BLYP predicts that MnPt [P4/mmm] has a spin moment per Mn atom of 3.74 μ_B. Experimentally, MnPt (P4/mmm) has an ordered moment of 4.3 μB (tetragonal, for Mn, 290 K).

HSE06 hybrid DFT gives antifluorite Rb2O [Fm-3m] a lattice constant a of 6.773 Å. In experiments on it, a = 6.742 Å (cubic).

PBEsol, harmonic, on the crystal relaxed again in that predicts that delafossite CuInO2 [R-3m] (remark: without LO-TO splitting) has a highest-frequency Γ mode without LO–TO splitting of 655 cm⁻¹. As measured, it has a highest zone-centre phonon of 678 cm⁻¹ (3-layer polytype, powder, Raman).

r2SCAN+D4 predicts that GdPdBi intermetallic [F-43m] has a bulk elastic modulus of 87 GPa.

DFT (PBEsol) predicts that L21 Ni2VGa has a ΔHf of -0.32 eV per atom.

PBE0 predicts that BaY2ZnO5 (barium yttrium zinc oxide) [Pnma] has a lattice constant a of 12.306 Å, a cell parameter along the b axis of 5.696 Å and a lattice constant c of 7.076 Å. In the lab, it shows a = 12.324, b = 5.706, c = 7.068 Å (diffraction, on the paper's own axes).

G0W0@PBE predicts that Hg3AsS4Cl [P63mc] (structure from r2SCAN relaxation) has a computed Eg of 2.39 eV. Measurements on it find a band gap of 2.41 eV (optical absorption).

PET-OMATPES (a learned potential that was trained on r2SCAN), at its own relaxed structure and not DFT's gives zinc-blende indium phosphide [F-43m] a V/N of 25.8 Å3/atom. In the lab, it shows a volume of 25.41 Å³/atom (diffraction).

r2SCAN+D3 gives rutile ruthenium dioxide a V/N of 10.4 Å3/atom. As measured, it has a volume of 10.46 Å³/atom (diffraction).

G0W0@HSE06 gives Cs2TeI6 [Fm-3m] (on the r2SCAN+rVV10 structure) a computed minimum direct band gap of 2.91 eV.

PBEsol, at 300 K with vibrations, on the crystal relaxed again in that gives galena (lead sulfide) a V/N of 26.2 Å3/atom. As measured, it has a volume of 25.98 Å³/atom (200 K, diffraction).

BEEF-vdW, with its ensemble's spread gives HoPt3 [Pm-3m] a ΔHf of -1.05 eV per atom.